| crystal | space group | system | functional | remark | top optical phonon [cm-1] | lab value |
|---|---|---|---|---|---|---|
| CGe3 | P3m1 | - | DFT (PBEsol) | without LO-TO splitting | 600 | - |
| beta-HgS | F-43m | - | Stillinger-Weber (force field) | without LO-TO splitting | 349 | HgS (F-43m): highest zone-centre phonon 177 cm⁻¹ (film, optical spectra) |
| rock salt NZr | - | - | SevenNet-0 (machine-learned potential) | without LO-TO splitting | 334 | - |
| GeO4Si | Cmmm | +2.4% biaxial strain in the (001) plane, other dimensions held | DFT (PBEsol) | without LO-TO splitting | 814 | - |
| CdPbSTe | R3m | - | PET-OMat-S (machine-learned potential) | without LO-TO splitting | 167 | - |
| FLi2N | P-6m2 | - | SevenNet-l3i5 (machine-learned potential) | without LO-TO splitting | 1391 | - |
| monoclinic InSe | C2/m | +2.25% biaxial strain in the (010) plane, other dimensions held | PBE+D3 | doubtful: it relaxed to a cell whose proportions differ from the given one's by over 8%; without LO-TO splitting | 205 | unstrained InSe (γ (3R), R3m): highest zone-centre phonon 225 cm⁻¹ (single crystal, A1 nonpolar mode, Raman scattering) |
| Br2H2K2Zn | P4/mmm | - | MACE-MPA-0+D3(BJ) (machine-learned potential) | without LO-TO splitting | 931 | - |
| Ru | P63/mmc | - | vdW-DF-cx | without LO-TO splitting | 232 | - |
| intermetallic CoAl3 | Pm-3m | +2.4% uniaxial strain along [111], other dimensions held | EAM (force field) | without LO-TO splitting | 373 | - |
| cubic CsLiMoO4 | - | - | DFT (PBEsol) | without LO-TO splitting | 943 | highest zone-centre phonon 925 cm⁻¹ (single crystal, stimulated Raman scattering) |
| hcp Li | P63/mmc | +2.4% biaxial strain in the (11-20) plane | optB88-vdW | without LO-TO splitting | 300 | - |
| cesium hafnium fluoride (CsHfF3) | Pm-3m | - | DFT (PBEsol) | without LO-TO splitting | 363 | - |
| 3R-CuInO2 | - | -2% uniaxial strain along [0001] | DFT (PBE) | without LO-TO splitting | 647 | unstrained CuInO2 (3-layer polytype, R-3m): highest zone-centre phonon 678 cm⁻¹ (powder, Raman) |
| Al7As6Sb | I-4m2 | - | GFN1-xTB (tight binding) | without LO-TO splitting | 391 | - |
| trigonal Te | - | -2% biaxial strain in the (0001) plane | r²SCAN+D4 | without LO-TO splitting | 136 | unstrained Te (P3221): highest zone-centre phonon 142 cm⁻¹ (Raman) |
| NbZn3 | Pm-3m | on the lattice of MnZn3 | DFT (PBEsol) | without LO-TO splitting | 308 | - |
| F2Na4SrTe2 | P4/mmm | - | PET-MAD-S 1.6+D3(BJ) (machine-learned potential) | without LO-TO splitting | 246 | - |
| cubic AsGa | - | +3% biaxial strain in the (001) plane, other dimensions held | revPBE | without LO-TO splitting | 234 | unstrained AsGa (F-43m): highest zone-centre phonon 269 cm⁻¹ (far-infrared ellipsometry) |
| Ag2Al3 | P-3m1 | - | DFT (PBEsol) | without LO-TO splitting | 299 | - |
| ClITl2 | R-3m | on the lattice of K2ClI | MACE-MPA-0 (machine-learned potential) | without LO-TO splitting | 114 | - |
| AsIn3P2 | P3m1 | +1.5% biaxial strain in the (0001) plane | DFT (PBE) | without LO-TO splitting | 306 | - |
| cobalt platinum silicide (CoPt2Si6) | Immm | - | MACE-MPA-0 (machine-learned potential) | without LO-TO splitting | 343 | - |
| TiSiO4 | Cmmm | +2% biaxial strain in the (001) plane | DFT (PBE) | without LO-TO splitting | 792 | - |